With DFT (r2SCAN), we obtain for GaCoF6 (R-3) a volume per atom of 12 A^3/atom.

Calculations on TiV2CrN4 (R3m) with PET-OMat-S (machine-learned potential) yield a bulk elastic modulus of 263 GPa.

With DFT (PBEsol), we obtain for YAuPb (P63/mmc) (remark: without LO-TO splitting) a highest-frequency Γ mode without LO–TO splitting of 180 1/cm.

Calculations on AlAu₂InO₄ (R3̄m) with DFT (r2SCAN) yield a volume per atom of 13 A^3/atom.

Experimentally, Al2Ge2O7 (C2/c) at ambient pressure has a volume of 11.39 Å³/atom (diffraction). Calculations on Al2Ge2O7 (C2/m) (at 9 GPa) with DFT (LDA) yield a volume per atom of 10 A^3/atom.

Experiment gives unstrained As2MgSi (I-42d) a band gap of 1.83 eV. Calculations on chalcopyrite As₂MgSi (applied [100]–[001] shear of +1.5%) with CAM-B3LYP yield a computed direct gap E_g,dir of 4.459 eV and a median of the optical transition energies of 7.666 eV.

With DFT (PBEsol), we obtain for AlGaInTe₄ (I4̄) a unit-cell parameter a of 6.751 Å, a cell parameter along the c axis of 9.875 Å, a density of 5.328 g/cm^3 and a mean NN distance of 2.681 Å.

Calculations on F₆IrNa₂ (P3̄1m) (P = 5 GPa) with SOGGA yield a computed band gap of 0.0 eV.

Calculations on KSbSn (P6₃mc) with rSCAN yield an electron effective mass m* of 0.10 m0.

Calculations on CuNaSe (P6₃/mmc) with DFT (LDA) yield a G_H of 25.48 GPa, an isotropic Young's modulus in the Voigt–Reuss–Hill (VRH) scheme of 65.30 GPa, an elastic stiffness constant C11 of 145.8 GPa, an elastic stiffness constant C12 of 70.49 GPa, an elastic stiffness constant C13 of 20.14 GPa and an elastic stiffness constant C33 of 42.23 GPa.

Calculations on CrAlF6 (Fm-3m) with DFT (LDA) yield a magnetic moment of 0.4 μB per atom.

With PBEsol+DMFT, we obtain for GdMnSn₂Ti (I4̄m2) (remark: not the ground state) a long-time d-shell moment in the paramagnet (maximum over sites) of 2.649 μ_B and an instantaneous d-shell moment (maximum over sites) of 3.096 μ_B.

Calculations on CrPd2 (Fmmm) with WC yield a magnetic moment of 0.0 μB per atom.

Calculations on Ir7Hg (Fm-3m) (on the lattice of Ir7In) with SG4 yield a speed of sound (longitudinal, polycrystalline) of 5.150 km/s, a transverse sound velocity v_t of the polycrystalline aggregate of 2.795 km/s and a Debye temperature Θ_D from the average sound velocity of 380.2 K.

With DFT (PBEsol), we obtain for Ba3CaS4 (P4/mmm) a G_H of 27.54 GPa, an isotropic Young's modulus in the Voigt–Reuss–Hill (VRH) scheme of 69.46 GPa, an elastic stiffness constant C11 of 82.94 GPa, an elastic stiffness constant C12 of 44.01 GPa and an elastic stiffness constant C13 of 18.29 GPa.

With r2SCAN+rVV10, we obtain for Cr₄MgMo (F4̄3m) a N(E) within ~0.2 eV of E_F of 0.416 states/eV per atom.

Calculations on PtSe₈Sn₂Ti (P2/m) with PBE0 yield a computed band gap of 1.3 eV.

Calculations on ordered Ge₀.₁₂₅Si₀.₈₇₅ (Cm) ((010) biaxial strain, ε = -0.8%) with GFN1-xTB (tight binding) yield a volume per atom of 22 A^3/atom.

Measurements on B4CCl6O (R3m) at ambient pressure find a volume of 22.69 Å³/atom (292 K, diffraction). With HSE06+D3, we obtain for B₄CCl₆O (R3m) (P = 1 GPa) a volume per atom of 21 A^3/atom.

With PET-OMat-S (machine-learned potential), we obtain for Co₉CuFe₂ (P4/mmm) a volume per atom of 11 A^3/atom.

Calculations on FeC4O4 (Ibam) (+1% uniaxial strain along [100]) with r2SCAN0 yield a computed band gap of 4.2 eV.

Calculations on Ag₅Sn₃ (C2/m) with DFT (PBEsol) yield a volume per atom of 20 A^3/atom.

Calculations on AlFS (Amm2) with HSE06+D3 yield a volume per atom of 20 A^3/atom.

With DFT (r2SCAN), we obtain for Al₅IrTa₂ (C2/m) ([010] axis strained uniaxially by +3.6%) a unit-cell parameter a of 9.683 Å, a b lattice parameter of 5.813 Å, a cell parameter along the c axis of 5.507 Å, a density of 8.930 g/cm^3, a mean NN distance of 2.754 Å and a minimum distance from Al to its nearest neighbors of 2.754 Å.

Calculations on Mg4AlSe5 (I4/mmm) with hybrid DFT (HSE06) (remark: doubtful: it includes the strain energy of another functional's geometry) yield a formation energy of -1.2 eV atom⁻¹.

Calculations on BiCa₂HfO₆ (C2/m) with SevenNet-0 (machine-learned potential) yield a volume per atom of 14 A^3/atom.

With vdW-DF-C09, we obtain for NbS₄Se₄W₃ (Imm2) ([001] axis strained uniaxially by +3%) a computed band gap of 0.0 eV.

With PET-OMat-S (machine-learned potential), we obtain for Ta4ReWTiMn (Pmm2) a formation energy of -0.2 eV atom⁻¹.

With PET-MAD-S 1.6+D3(BJ) (machine-learned potential), we obtain for HfZr2Se6 (P-31c) (+1% biaxial strain in the (0001) plane) a volume per atom of 26 A^3/atom.

With TASK, we obtain for MoIn2SbO8 (Cmmm) a largest local magnetic moment (spin contribution) of 0.955 μ_B.

With hybrid DFT (HSE06), we obtain for Cu₅Ta (P4/mmm) (remark: doubtful: it includes the strain energy of another functional's geometry) a formation energy of 0.1 eV atom⁻¹.

Calculations on O₆ScSr₂Ta (P4/mmm) with DFT (PBEsol) yield a computed direct gap E_g,dir of 1.397 eV.